Simulation summary

formula  symmetry  theory  remark  volume [Å³ per atom]  measured
In3GaSbP3  R3m  GGA-PBE  -  27  -
Sb₄Se₃Te₃  No. 8  PBE+D3(BJ)  -  29  -
CoNi₃O₆  No. 146  SevenNet-l3i5 (machine-learned potential)  -  9  -
zinc-blende CdTe  F-43m  GGA-PBEsol  -  34  volume = 34.01 Å³/atom (diffraction)
GaAlNP  P2221  LDA  -  15  -
GeSi₃  No. 44  SevenNet-0 (machine-learned potential)  -  21  -
alpha-argentic fluoride  -  PBE+D3  -  14  volume = 13.80 Å³/atom (diffraction)
C₂GePb₃  No. 156  PET-OMat-S (machine-learned potential)  -  23  -
monoclinic HfO2  P21/c  SevenNet-l3i5 (machine-learned potential)  -  12  volume = 11.53 Å³/atom (diffraction)
Mo3NiB3  Cmcm  r²SCAN  -  10  -
LiMg₂Sn  No. 8  LDA  -  21  -
Mg₃O₄Zn  No. 221  SevenNet-0 (machine-learned potential)  -  10  -
GeLaSn  No. 119  PET-OMat-S (machine-learned potential)  -  28  -
NbSi₄Ti  No. 22  PET-MAD-S 1.6 (machine-learned potential)  -  14  -
NiPtSi₂  No. 26  GGA-PBE  -  14  -
SiC  P63/mmc  non-SCC DFTB (tight binding)  -  12  SiC (24-layer polytype, R3m): volume = 10.37 Å³/atom (diffraction)
GeMg₂Se₃  No. 164  PET-OMAD-S (machine-learned potential)  -  21  -
CuAl2-type AgIn₂  -  GGA-PBE  -  23  volume = 22.17 Å³/atom (diffraction)
Bi₂O₂Te (bismuth oxytelluride)  No. 139  PBE+D3(BJ)  -  20  -
Ba₂O₆TaZr  No. 225  GGA-PBE  -  15  -
C₂Ge₃  No. 8  GFN1-xTB (tight binding)  doubtful: it relaxed to a cell whose proportions differ from the given one's by over 8%  15  -
BaIrO₄Sr  No. 107  GGA-PBEsol  -  14  -
Hf2ZrTa3N6  P-62m  PET-OMat-S (machine-learned potential)  -  11  -
double perovskite LiBa2ReO6  Fm-3m  SevenNet-l3i5 (machine-learned potential)  -  14  -